First-principles data

Formula  Space group  Method  Remark  Result  lab value
B3 ZnO  -  DFT-PBE  -  V/N 12.5 A^3/atom  ZnO (P63mc): volume = 11.90 Å³/atom (298 K, diffraction)
RbSe2  I4/mmm  PBE+D3  doubtful: the cell is unstable against strain in DFT  elastic stiffness coefficient c11 15.59 GPa; elastic stiffness coefficient c12 15.23 GPa; elastic stiffness coefficient c13 2.03 GPa; elastic stiffness coefficient c33 23.43 GPa; elastic stiffness coefficient c44 -15.93 GPa  -
ordered In₀.₅Al₁.₅NAs  P4̄m2, tetragonal  DFT-PBEsol  without LO-TO splitting  highest-frequency Γ mode without LO–TO splitting 598 1/cm  -
hcp Cd  P6₃/mmc, hexagonal  DFT-r2SCAN  -  lowest optical phonon frequency at Γ (imaginary shown as negative) 34.97 1/cm; phonon-limited basal-plane resistivity at 300 K 12.21 μΩ-cm; 300 K lattice-scattering resistivity along c 20.38 μΩ-cm; dimensionless electron–phonon coupling λ_el-ph 0.852; electronic mean free path at T = 300 K 9.338 nm  resistivity = 6.8 μΩ cm (in the basal plane, 298 K), resistivity = 7.65 μΩ cm (hexagonal, single crystal, along c, 273 K), electron–phonon coupling constant = 0.38 (hcp)
Al3PAs2  P3m1  vdW-DF-C09  -  formation enthalpy -0.52 eV atom⁻¹  -
Mo₂NbZr  Fm3̄m, cubic  DFT-PBEsol  doubtful  dimensionless electron–phonon coupling λ_el-ph 0.654  -
ordered Mg₀.₅Hg₀.₅S  P4̄m2, tetragonal  SevenNet-l3i5 (machine-learned potential)  -  G_VRH 14.92 GPa; isotropic Young's modulus in the Voigt–Reuss–Hill (VRH) scheme 40.40 GPa; elastic stiffness coefficient c11 72.13 GPa; elastic stiffness coefficient c12 29.54 GPa; elastic stiffness coefficient c13 39.88 GPa; elastic stiffness coefficient c33 54.49 GPa  -
BaSiF₆  R3̄m, rhombohedral  WC  -  V/N 13.0 A^3/atom  volume = 13.08 Å³/atom (diffraction)